DFT results

double perovskite strontium copper tellurate by DFT-HSE06 -> largest atom-resolved magnetic moment 0.77 Bohr magnetons, magnetization 0.00 T, energy gain of the FM state over the most stable alternative spin configuration -5 meV per magnetic atom; vs observed: ordered moment = 0.69 μB (for Cu, at 1.5 K, by neutron diffraction)
barium yttrium nickel oxide BaY₂NiO₅ (space group Immm) by r2SCAN+U+rVV10 -> largest atom-resolved magnetic moment 1.60 Bohr magnetons, magnetization 0.00 T, energy gain of the FM state over the most stable alternative spin configuration -59 meV per magnetic atom
V₁₆Se₁₅Cl (space group Fmm2) by DFT-r2SCAN -> largest atom-resolved magnetic moment 2.47 Bohr magnetons, magnetization 0.00 T, energy gain of the FM state over the most stable alternative spin configuration -213 meV per magnetic atom
ruthenium tantalum oxide RuTaO₄ (space group Cmmm) by DFT-r2SCAN (remark: the magnetic order is undecided) -> largest atom-resolved magnetic moment 0.65 Bohr magnetons, magnetization 0.00 T, absolute value of the spin polarization at EF 0.00 %, energy gain of the FM state over the most stable alternative spin configuration 0.0 meV per magnetic atom
Hf24MnSi15 (space group Imm2) by DFT-r2SCAN -> largest atom-resolved magnetic moment 3.22 Bohr magnetons, magnetization 0.05 T, absolute value of the spin polarization at EF 3 %, energy gain of the FM state over the most stable alternative spin configuration 7 meV per magnetic atom
Fe-Pd compound Fe₃Pd₁₃ (space group Im3̄m) by DFT-r2SCAN -> largest atom-resolved magnetic moment 3.57 Bohr magnetons, magnetization 0.72 T, absolute value of the spin polarization at EF 61 %, energy gain of the FM state over the most stable alternative spin configuration 93 meV per magnetic atom
Ag16Hg7AuGe8O32 (space group P1) by DFT-r2SCAN (remark: the magnetic order is undecided) -> largest atom-resolved magnetic moment 0.23 Bohr magnetons, magnetization 0.01 T, energy gain of the FM state over the most stable alternative spin configuration 0.0 meV per magnetic atom
CdCl2-type nickel(II) chloride (space group R3̄m) by r2SCAN+rVV10 -> largest atom-resolved magnetic moment 1.59 Bohr magnetons, magnetization 0.00 T, energy gain of the FM state over the most stable alternative spin configuration -2 meV per magnetic atom; vs observed: ordered moment = 2.11 μB (for Ni)
Co-Ru-Ga compound Co₃RuGa₄ (space group Pmmm) by DFT-r2SCAN -> largest atom-resolved magnetic moment 0.90 Bohr magnetons, magnetization 0.00 T, absolute value of the spin polarization at EF 0.00 %
copper manganese oxide CuMnO₂ (space group C2/m) by r2SCAN+U+rVV10 -> largest atom-resolved magnetic moment 3.34 Bohr magnetons, magnetization 0.00 T, energy gain of the FM state over the most stable alternative spin configuration -32 meV per magnetic atom; vs observed: ordered moment = 3.03 μB (for Mn, 4 K, neutron powder diffraction)
calcium scandium antimonide CaScSb (space group I4/mmm) by r2SCAN+rVV10 (remark: the magnetic order is undecided) -> largest atom-resolved magnetic moment 0.50 Bohr magnetons, magnetization 0.11 T, absolute value of the spin polarization at EF 51 %, energy gain of the FM state over the most stable alternative spin configuration 1 meV per magnetic atom
CoB2O4 (space group C2/c) by r2SCANh (remark: the magnetic order is undecided) -> largest atom-resolved magnetic moment 2.63 Bohr magnetons, magnetization 0.64 T, energy gain of the FM state over the most stable alternative spin configuration 3 meV per magnetic atom